Simulation summary

At the LDA level, Cs4Se2TeS3 (Cc) (P1 order with 62% unlike pairs) (remark: doubtful: it includes the strain energy of another functional's geometry) shows a formation energy of -0.85 eV per atom. According to HSE06@PBE, LuLaO3 (P3m1) (+0.8% biaxial strain in the (11-20) plane) has a theoretical bandgap energy of 5.91 eV. In experiments on LuLaO3 (Pnma), the optical gap is 5.6 eV (at an unstated temperature, on a single crystal). At the optB88-vdW level, 1T-NbSe2 (P-3m1) (-2.4% uniaxial strain along [11-20]) shows a volume of 22.3 Å³/atom. In the lab, unstrained NbSe2 (P-6m2) shows a volume of 22.24 Å³/atom (diffraction). According to r2SCAN, SrBa3Ge2O8 (Amm2) has a m_e* of 0.43 mₑ. According to PBEsol, Mn2La2CGe2 (C2/m) has a formation energy of -0.54 eV per atom. At the r2SCAN level, HfO (P-62m) (-3% uniaxial strain along [11-20], other dimensions held) shows a nearest-neighbor distance averaged over all atoms of 2.137 Å, a smallest first-neighbour distance of oxygen of 2.092 Å and a maximum distance from O to its first-shell neighbors of 2.229 Å. According to LC-ωPBE, NbBiSn2O6 (R3) (+4.5% uniaxial strain along [11-20], other dimensions held) has a theoretical bandgap energy of 7.41 eV. At the PBEsol level, SnCa2O4 (Fddd) shows an onset of the high-absorption region (α ≥ 10/μm) of 3.553 eV, a reflectance (589 nm) of 12.71 %, a refractive index at a wavelength of 589 nm of 2.108, an imaginary refractive index (589 nm) of 0.000, a refractive index at a wavelength of 193 nm of 2.212 and an imaginary refractive index (193 nm) of 0.825.